Task: estimate the HSE06 result for corundum-type V2O3 [R-3c] (ε_biax = +1% in the (11-20) plane).
Answer: magnetic moment 0.80 μB per atom

Task: estimate the vdW-DF2 result for Co2 Mo4 Ta3 [P-3m1].
Answer: magnetic moment 0.38 μB per atom

Q: What does PBEsol0 give for F34 Fe7 Sn7 [C2/m] (remark: not the ground state)?
A: The magnetic moment is 0.71 μB per atom.

Q: What does TPSS give for Co1 Ni3 Pt4 [I4/mmm] (under 3 GPa pressure)?
A: The magnetic moment is 0.69 μB per atom.

Task: estimate the TM result for VPSe [Immm].
Answer: magnetic moment 0.20 μB per atom

Task: estimate the PBE+U result for Al1 Gd3 Sn3 Zr2 [P6_3/mcm].
Answer: magnetic moment 2.60 μB per atom

Q: What does SOGGA give for FePd2Ni5 [I4/mmm] (at 6 GPa)?
A: The magnetic moment is 0.79 μB per atom.

Q: What does PBEsol give for Ga1 Mn1 Nb1 Ru1 [F-43m] (ε_biax = -3% in the (001) plane)?
A: The magnetic moment is 0.22 μB per atom.

Q: What does TM give for Sn2VMo2Se10 [P-3m1] (on the lattice of Sn2VMo2S10)?
A: The magnetic moment is 0.08 μB per atom.

Task: estimate the r2SCAN result for Co2Pt2PdNi [P4mm] (-0.75% biaxial strain in the (001) plane).
Answer: magnetic moment 1.00 μB per atom

Q: What does PBEsol give for Cr2 Si2 Y1 [I4/mmm]?
A: The magnetic moment is 0.00 μB per atom.

Task: estimate the LDA result for CoCuAs [P4/nmm].
Answer: magnetic moment 0.07 μB per atom

Q: What does PBEsol give for Ce3GeN [Pm-3m]?
A: The magnetic moment is 0.32 μB per atom.

Task: estimate the rVV10+U result for La1 Mn1 O6 Sb1 [P312] ((0001) in-plane biaxial strain of +2%, no out-of-plane cell relaxation).
Answer: magnetic moment 0.33 μB per atom

Task: estimate the SCAN+rVV10 result for Cu1 Fe1 Rh1 [P4/nmm].
Answer: magnetic moment 1.02 μB per atom

Q: What does r2SCAN give for CrGaF6 [R-3]?
A: The magnetic moment is 0.37 μB per atom.

Task: estimate the HSE12s result for ordered NiS0.5Se0.5 [P-4m2] (in the Pt2SSe lattice) (remark: doubtful).
Answer: magnetic moment 0.00 μB per atom

Task: estimate the optB86b-vdW result for Ni1 Pt2 Rh3 [P3m1] (remark: not the ground state).
Answer: magnetic moment 0.32 μB per atom

Q: What does PBEsol give for Fe1 Ni6 Sb1 [P4/mmm]?
A: The magnetic moment is 0.65 μB per atom.

Task: estimate the r²SCAN-L result for Gd2CuO4 [I4/mmm].
Answer: magnetic moment 2.00 μB per atom

Q: What does r2SCAN give for Cr1 I6 K1 Rb2 [P-3m1]?
A: The magnetic moment is 0.30 μB per atom.

Q: What does r²SCAN+rVV10 give for W2Co2Ni3 [Cmmm]?
A: The magnetic moment is 0.77 μB per atom.

Task: estimate the vdW-DF-cx+U result for Cu2Ni2TeO6 [C2/m].
Answer: magnetic moment 0.36 μB per atom

Q: What does BEEF-vdW give for Co1 Ni2 Pd1 [P4/mmm]?
A: The magnetic moment is 0.84 μB per atom.

Task: estimate the optPBE-vdW result for Br6 Cs2 K1 Mo1 [Fm-3m].
Answer: magnetic moment 0.30 μB per atom

Task: estimate the r²SCAN-L result for Co1 Fe1 Ga1 Ru1 [F-43m].
Answer: magnetic moment 1.14 μB per atom

Q: What does r2SCAN give for Ag1 Co1 Cu5 [R3m]?
A: The magnetic moment is 0.27 μB per atom.

Q: What does vdW-DF-cx give for Fe2Co4Si3Ge [Pmm2] (+2% uniaxial strain along [001])?
A: The magnetic moment is 0.44 μB per atom.

Task: estimate the LDA result for Cr2 Cu1 Te4 [Fd-3m] (uudd state).
Answer: magnetic moment 0.00 μB per atom
In experiments on Cr2 Cu1 Te4 (Fd-3m), the net moment is 0.714 μB/atom (roughly).

Q: What does r²SCAN+rVV10 give for MnTe2 [Cmce] (-1.6% biaxial strain in the (001) plane)?
A: The magnetic moment is 1.05 μB per atom.

Q: What does LDA give for Nb1 Ta1 Te8 V1 W1 [Cm] (ε_biax = +4.5% in the (100) plane)?
A: The magnetic moment is 0.13 μB per atom.

Q: What does LDA give for C2 Ca1 Co1 Cr1 [I-4m2]?
A: The magnetic moment is 0.00 μB per atom.